Simulation summary

Compound, Space group, System, Theory, Average volume per atom [Å³/atom], measured
TiSiC2, P3m1, -, PET-OMAD-S (machine-learned potential), 11.6, -
AlB2-type TiB2, P6/mmm, -, SevenNet-l3i5 (machine-learned potential), 8.6, volume = 8.55 Å³/atom (diffraction)
Lu2O2Te, P-3m1, -, PET-OMat-S (machine-learned potential), 17.8, -
Be2Zn3S4Se, I-4m2, -, r2SCAN+D4, 17.8, -
Ag2Al, P-62m, -, r2SCAN, 16.4, -
ordered In0.5Ga0.5S0.5Se0.5, Pm, -, HSE06+D3, 26.0, -
L12 TiRh3, -, uniaxial strain ε = -1.5% along [001], optB88-vdW, 14.1, unstrained TiRh3 (Pm-3m): volume = 13.96 Å³/atom (diffraction)
Au2HgGeS2Se2, C2, -, LDA, 22.5, -
TaTiSi2, Amm2, -, optB88-vdW, 15.2, -
Fe3Ge, Pm-3n, -, r2SCAN, 12.4, Fe3Ge (P63/mmc): volume = 12.21 Å³/atom (diffraction)
Ag2TeBr6, R-3, -, rVV10, 29.6, -
Bi2Pt, Fm-3m, -, LDA, 25.1, Bi2Pt (Pa-3): volume = 25.09 Å³/atom (diffraction)